First-principles data

Calculations on ε-FeSi-type NiSi with SevenNet-l3i5 (machine-learned potential) yield a volume of 11.5 Å³/atom. In the lab, NiSi (Pnma) shows a volume of 12.10 Å³/atom (diffraction). Calculations on Sn2TiNbO6 (P4/mmm) with DFT (PBEsol) yield a volume of 12.5 Å³/atom. Calculations on WS3 (Pm-3m) with GFN1-xTB (tight binding) yield a volume of 25.4 Å³/atom. Calculations on Ti2CoCu (P4mm) with EAM (force field) yield an elastic constant C44 of 79.81 GPa, a Poisson's ratio (Hill average) of 0.370, a longitudinal speed of sound in a polycrystal of 5.118 km/s, a transverse speed of sound in a polycrystal of 2.325 km/s and an elastic Debye temperature of 319.9 K. Calculations on Ti2C (R-3m) ((10-10) in-plane biaxial strain of -1.5%) with DFT (PBEsol) yield a lattice constant a of 3.063 Å, a lattice constant c of 14.08 Å, a density of 4.748 g/cm³, a mean distance to the nearest neighbour of 2.085 Å, a shortest distance from Ti to its first shell of neighbours of 2.085 Å and a longest distance from Ti to its first shell of neighbours of 2.104 Å. With DFT (PBEsol), we obtain for tetragonal Ag2HgI4 (under biaxial strain of +2.4% in the (001) plane, other dimensions fixed) an energy relative to the unstrained cell of 3.833 meV/atom and a mean in-plane stress, positive in tension of 0.668 GPa. Calculations on CaH12O6Br2 (P321) (-0.5% uniaxial strain along [0001]) with LAK yield a calculated smallest direct gap of 4.445 eV. With DFT (PBEsol), we obtain for HgMgS2 (P3m1) (remark: without LO-TO splitting) a highest zone-center phonon frequency of 329 cm-1. Calculations on GeCSe4 (C2) with DFT (PBE) yield a density of 4.084 g/cm³, a mean distance to the nearest neighbour of 2.093 Å, a lattice constant a of 12.11 Å, a lattice constant b of 5.653 Å, a lattice constant c of 9.625 Å and a β of the conventional cell of 98.62 °. Calculations on InAl2N3 (P3m1) (+3% uniaxial strain along [11-20]) with PET-OMat-S (machine-learned potential) yield an energy relative to the unstrained cell of 7.696 meV/atom and a uniaxial stress, positive in tension of 6.455 GPa. Calculations on Al2PAs (R3m) (+0.75% uniaxial strain along [11-20]) with HSE06@PBE yield a calculated band gap of 2.05 eV. Calculations on Mg2BVO6 (R3) with HSE03 yield a calculated smallest direct gap of 4.274 eV. Calculations on sulvanite-type Cu3TaS4 with HSE06 hybrid DFT yield a calculated band gap of 2.99 eV. Experiment gives it a band gap of 2.75 eV (powder, optical measurement). With DFT (PBEsol), we obtain for Rb4PtPd (R-3m) a volume of 40.3 Å³/atom. Calculations on TiHfO4 (F-43m) ((001) in-plane biaxial strain of +0.5%) with r2SCAN meta-GGA yield a volume of 27.1 Å³/atom. Calculations on Li3Hg (Fm-3m) with DFT (PBEsol) (remark: doubtful) yield a volume of 16.7 Å³/atom. As measured, it has a volume of 17.65 Å³/atom (diffraction).